First-principles data

* scandium aluminum nitride Sc₂AlN₃ (space group P3̄m1), +2.4% uniaxial strain along [0001], other dimensions held: GGA-PBE electron effective mass m* 0.32 m0
* WTaS₂Se₂ (space group P3m1), +3% biaxial strain in the (0001) plane, other dimensions held: PBE+D3(BJ) average nearest-neighbour interatomic distance 2.503 Å, d_min(S–first shell) 2.450 Å, longest S–X distance (X = first-shell neighbor) 2.474 Å
* orthorhombic NiGe (space group Pnma), +2% biaxial strain in the (001) plane: vdW-DF-C09 cell volume per atom 14 A^3/atom; vs measured: unstrained NiGe (Pnma): volume = 13.40 Å³/atom (diffraction)
* ZnSnO3 (space group R3m), +2.4% biaxial strain in the (0001) plane, other dimensions held: LDA (remark: without LO-TO splitting) top zone-centre optical mode 556 cm-1
* quartz (silica) (space group P3₂21): GGA-PBE formation energy from the elements -2.7 eV atom⁻¹; vs measured: formation enthalpy = -217.5 kcal/mol (quartz, 298 K)
* intermetallic IrCoAl₂ (space group P4/mmm), +0.8% uniaxial strain along [100]: GGA-PBE total magnetic moment per atom 0.1 μ_B/atom
* beta-GaInO₃, -1.5% biaxial strain in the (001) plane: PET-OMat-S+D3(BJ) (machine-learned potential) cell volume per atom 12 A^3/atom; vs measured: unstrained GaInO3 (P63/mmc): volume = 11.42 Å³/atom (diffraction)
* tungsten molybdenum selenide WMoSe₄, 2D sheet, +1.6% uniaxial strain along a shortest lattice vector: GGA-PBEsol CBM depth below vacuum 3.8 eV
* BaSn2 (space group P-3m1): PET-OMat-S (machine-learned potential) lowest ω_opt(Γ) (< 0 if imaginary) 84.77 cm-1
* calcium vanadium chloride CaVCl₅ (space group C2/c): PET-OMat-S (machine-learned potential) cell volume per atom 27 A^3/atom
* CuInF₂Cl₂ (space group P4mm), on the lattice of LuCuF2Cl2: PBE+D3(BJ) theoretical bandgap 0.0 eV
* Sn3S2Te3Se, sheet: HSE theoretical lowest direct bandgap 1.201 eV
* 2H-silicon carbide, +0.75% biaxial strain in the (0001) plane: GFN1-xTB (tight binding) (remark: without LO-TO splitting) top zone-centre optical mode 708 cm-1; vs measured: unstrained SiC (3-layer polytype, F-43m): highest zone-centre phonon = 795 cm⁻¹ (Raman)
* lonsdaleite silicon: GGA-PBEsol elastic modulus C33 211.3 GPa, elastic modulus C44 47.23 GPa, Hill-averaged Poisson ratio 0.235, Vickers hardness (empirical model) 9.123 GPa, longitudinal wave velocity of the polycrystalline aggregate 8.659 km/s, aggregate shear-wave velocity VS 5.097 km/s; vs measured: Si (Fd-3m): Poisson's ratio = 0.223, longitudinal speed of sound = 9.04 km/s, transverse speed of sound = 5.35 km/s (298 K, isotropic average from elastic moduli); Si (diamond, Fd-3m): Knoop hardness = 11.28 GPa (300 K)
* GeZr2SiO8 (space group Imm2): SCAN theoretical bandgap 2.6 eV
* NaYSeTe (space group R3m): GGA-PBEsol formation energy from the elements -1.6 eV atom⁻¹
* mercury zinc telluride HgZnTe₂ (space group P3m1), -1.5% biaxial strain in the (0001) plane: GGA-PBE theoretical bandgap 0.0 eV
* Pd₃Li₂SeO₈ (space group R3̄m), on the lattice of Li2Pd3TeO8: GGA-PBE average nearest-neighbour interatomic distance 1.943 Å, mean Se-site bond distance (CN = 6) 1.855 Å
* lutetium indium nitride Lu₂InN₃ (space group Immm): GGA-PBE B0 171 GPa
* silver sulphide (space group Cmcm), -1% biaxial strain in the (001) plane: GGA-PBEsol (remark: without LO-TO splitting) top zone-centre optical mode 295 cm-1
* strontium magnesium selenide SrMgSe₂ (space group R3̄m), -1.5% biaxial strain in the (0001) plane: GGA-PBEsol cell volume per atom 24 A^3/atom
* alpha-Sn (space group Fd-3m): GGA-PBE B0 34 GPa; vs measured: bulk modulus = 42.5 GPa (semiconducting form)
* intermetallic ScLi₂ (space group I4/mmm): r²SCAN electronic DOS in a window of about ±0.2 eV centered on the Fermi energy 0.744 states/eV per atom, mean Fermi speed 3.189 10⁵ m/s
* Na₄Cl₃Br (space group I4/mmm), -0.75% biaxial strain in the (100) plane: HSE06@PBE theoretical bandgap 6.0 eV
* GaS (space group R3m): HSE06@PBE theoretical lowest direct bandgap 2.363 eV; vs measured: GaS (hexagonal, P63/mmc): smallest direct gap = 3.05 eV
* chromium oxide Cr₃O (space group P3̄1c): GGA-PBEsol lattice parameter along the a axis 4.541 Å, c-axis lattice parameter 8.904 Å, mass density 7.184 g/cm3, average nearest-neighbour interatomic distance 1.981 Å, d_min(O–first shell) 1.978 Å, longest O–X distance (X = first-shell neighbor) 2.001 Å
* RhBi2 (space group P21/c), -3% biaxial strain in the (001) plane: LDA electronic DOS in a window of about ±0.4 eV centered on the Fermi energy 0.372 states/eV per atom
* BiCs₃SbI₉ (space group P3m1): PET-OMat-S (machine-learned potential) formation energy from the elements -1.1 eV atom⁻¹
* lanthanum yttrium lutetium oxide La₂YLuO₆ (space group P3m1), -2% biaxial strain in the (0001) plane: r²SCAN electron effective mass m* 1.53 m0
* tin monoxide (space group F4̄3m): rev-vdW-DF2 cell volume per atom 20 A^3/atom; vs measured: SnO (P4/nmm): volume = 17.46 Å³/atom (diffraction)
* Pd2B (space group I4/mcm): GGA-PBE cell volume per atom 12 A^3/atom; vs measured: Pd2B (Pnnm): volume = 12.47 Å³/atom (diffraction)
* wurtzite boron phosphide: AM05 theoretical bandgap 0.8 eV; vs measured: BP (F-43m): band gap = 2.0 eV (298 K)